crystal, space group, system, functional, remark, result, experiment
zincblende boron monophosphide, F-43m, +4.5% shear deformation between [001] and [110], HSE, -, calculated electronic band gap 1.7 eV, unstrained BP (F-43m): band gap 2.1 eV
ordered Si1.75Ge1.25P4, P1, -, r²SCAN, doubtful, ε_s 15, -
Cs2RbBr3, P-3m1, -, sX-LDA, -, calculated minimum direct band gap 4.793 eV, -
CaYRu2Si2, P4mm, -, r²SCAN+SOC, -, density of states within about 0.2 eV of the Fermi energy 0.528 states/eV per atom, -
PtCu2Al, P2/m, -, GGA-PBEsol, -, volume 13 A^3/atom, -
H4SnP2F2, C2/m, -1% (001) biaxial strain, r²SCAN+D3(BJ), -, volume 14 A^3/atom, -
ordered Cs0.5K0.5MgSb0.25As0.75, I4mm, -, evGW0@PBEsol, -, calculated electronic band gap 1.6 eV, -
NaLiMgTe2, P3m1, -, r²SCAN+D3(BJ), -, directionally averaged hole effective mass (harmonic mean) 0.690 m_0, -
Zr3IrRhNiAl3, P-6, -, GGA-PBEsol, -, room-temperature resistivity 51 μΩ·cm, -
Cs2H2SSe, Pm, -, HSE, -, volume 34 A^3/atom, -
Cs2BaCd2O4, C2/m, -, HSE, -, lattice parameter along the a axis 13.73 Å; unit cell dimension b 3.983 Å; cell length c 9.933 Å; density ρ 5.609 g/cm^3; mean nearest-neighbor separation 2.390 Å; angle β between the conventional lattice vectors a and c 131.0 deg, -
CsTlCu2Br3Cl, P1, +2.4% (001) biaxial strain, r²SCAN+D4, -, ⟨ε_∞⟩ 3.351; n_∞ (orientational average) 1.831, -